Calculated properties

1. Hf5Zr2N7 in C2/m: GGA-PBE density of states within about 0.4 eV of the Fermi level 0.308 states/eV per atom
2. Hf2ZrS2Se4 in Cm: PBE+D3(BJ) volume 23.5 Å³ per atom
3. ordered Ge0.75Si0.25 in No. 156: PW91 (remark: doubtful: it includes the strain energy of another functional's geometry) formation energy 0.05 eV per atom
4. 3C-AlN(1 1 0) surface, 6.2 Å thick film: RPBE electron affinity 3.21 eV; vs measured: AlN (P63mc): electron affinity = 1.9 eV
5. Fe2Co in Fmmm, (010) surface, 6.0 Å film: AM05 work function 4.63 eV
6. CuAl2-type Zr2Fe(1 0 1) surface, 6.3 Å thick film: WC work function 3.31 eV
7. SiGe in P3m1: LDA calculated widest gap near the Fermi level 0.258 eV, calculated gap between filled and empty levels 0.258 eV; vs measured: Si0.5Ge0.5 (alloy, amorphous): optical gap = 1.43 eV (film, hydrogenated a-Si,Ge:H, about 50 at.% Ge, magnetron sputtered, Tauc plot)
8. TiS in P63/mmc, W substituting for Ti, 1 in 18: r²SCAN lattice constant a 3.261 Å, lattice constant c 6.413 Å, mean distance from the doped site to its 6 nearest neighbours 2.484 Å, change in volume per atom -0.395 %
9. ScAl3O6 (scandium aluminum oxide) in No. 164, (10-10) face, 5.4 Å thick film: HSE electron affinity 2.92 eV
10. Pt in Fm-3m, Au substituting for Pt, 1 in 27: GGA-PBE substitution energy 0.32 eV
11. ordered Ni2Ge0.5Si0.5 in No. 31: GGA-PBEsol volume 11.0 Å³ per atom
12. BaS2 (barium sulfide) in No. 63, (0 0 1) face, 6.0 Å thick film: GGA-PBEsol ionization energy 3.90 eV
13. Co4GeSi3 in R3, Cu substituting for Co (next to 6 Co, 1 Ge and 6 Si), 1 in 16: GGA-PBE lattice constant a 6.347 Å, lattice constant c 7.862 Å, mean distance from the doped site to its 13 nearest neighbours 2.601 Å, change in volume per atom 0.928 %
14. B2 CoAl(1 1 0) surface, 7.9 Å thick film: GGA-PBE work function 4.87 eV
15. WMoSe4 in Pmma, sheet, 2 layers: PBE+D3(BJ) mean distance to the nearest neighbour 2.531 Å, height between the outermost atoms 9.751 Å, mean spacing of the layers 6.391 Å
16. BN in No. 187, atomically thin sheet, 1 layer thick: r2SCAN+rVV10 formation energy -1.39 eV per atom
17. B1 SrS(1 1 0) surface, 12.8 Å thick film: HSE calculated band gap 3.02 eV; vs measured: bulk SrS (face-centred cubic, Fm-3m): band gap = 4.3 eV
18. BiSbMnFeO6 in R3: GGA-PBEsol largest spin moment on one atom 3.496 μB
19. vaesite (NiS2), Ni_S^×, cell size N_atoms = 24: LDA density of states within about 0.4 eV of the Fermi level 0.718 states/eV per atom
20. chalcopyrite AgGaSe2, As_Se, on 1 of 16 sublattice sites: LDA (remark: doubtful: it includes the strain energy of another functional's geometry) substitution energy 1.34 eV
21. Y2BNBr2 in No. 8, atomically thin sheet, 2-layer: PBE+D3(BJ) cleavage energy 0.25 J/m²
22. perovskite LaLuO3: PBE+D3(BJ) (remark: doubtful: it includes the strain energy of another functional's geometry) formation energy -3.54 eV per atom
23. In-Bi compound In7Bi in No. 187, Vac_In^× (site 3 of 3), supercell size: 24 atoms, chemical potential limit: In-rich: PBE+D3(BJ) (remark: doubtful: it includes the strain energy of another functional's geometry) formation energy 0.58 eV
24. LaSi2NbO8 in No. 119, Ga_Si (site 2 of 2), on 1 of 8 sublattice sites: GGA-PBEsol (remark: doubtful: the moment doesn't fit the electron count, so bands are partly filled on this k-mesh) net spin moment of the cell 0.531 μB, largest spin moment on one atom 0.029 μB
25. In4TeSe2S in No. 6: PBE+D3(BJ) electron effective mass 0.09 electron masses
26. defect chalcopyrite CdAl2S4 in No. 82, Vac_Al^× (site 1 of 2), 35-site supercell, all Δμ = 0 relative to the elemental phases: LDA (remark: doubtful: it includes the strain energy of another functional's geometry) formation energy 5.79 eV
27. L10-ordered MnGa: AM05 density of states within about 0.2 eV of the Fermi level 0.507 states/eV per atom, mean Fermi velocity 4.868 10⁵ m/s, spin polarisation near the Fermi level -32.09 %, largest spin moment on one atom 2.542 μB
28. β-tin-type InSb in I-4m2, (100) surface, 8.7 Å film: GGA-PBEsol work function 4.39 eV; vs measured: InSb (F-43m): work function = 4.62 eV
29. Si2CO6 in No. 21: MACE-MPA-0 (machine-learned potential) volume 11.8 Å³ per atom
30. alpha-cristobalite SiO2(0 0 1) surface in No. 96, 5.2 Å thick film: HSE06@PBE calculated smallest direct gap 5.364 eV; vs measured: bulk SiO2 (P42/mnm): optical gap = 8.75 eV (single crystal, 290 K, optical absorption threshold)
31. WSSe in No. 164: LDA calculated smallest direct gap 1.695 eV; vs measured: WSSe (alloy, P63/mmc): optical gap = 1.77 eV (1 layer, micro-photoluminescence peak)
32. In2GaAlO6 in P-6m2, neutral Li interstitial, 30-atom cell, from the pure elements: PBE+D3(BJ) (remark: doubtful: it includes the strain energy of another functional's geometry) formation energy 0.05 eV